According to DSH, bismuth niobate (space group P2/c) has a calculated smallest direct gap of 3.818 eV. In the lab, BiNbO4 (P-1) shows an optical gap of 3.36 eV (at an unstated temperature, by diffuse reflectance, on a polycrystal).
According to TASK, AgKO2 (space group Pmmm) (-1% (001) biaxial strain) has a calculated smallest direct gap of 1.721 eV.
According to hybrid DFT (HSE06), As2BiY3 (space group P-3m1) (P-3m1 site ordering, fraction of unlike pairs = 33%) has a density of states within about 0.4 eV of the Fermi level of 0.137 states/eV per atom.
According to MVS, Cr3Fe (space group Cmcm) (-0.8% (001) biaxial strain) (remark: doubtful) has a net moment of 0.7 μB/atom.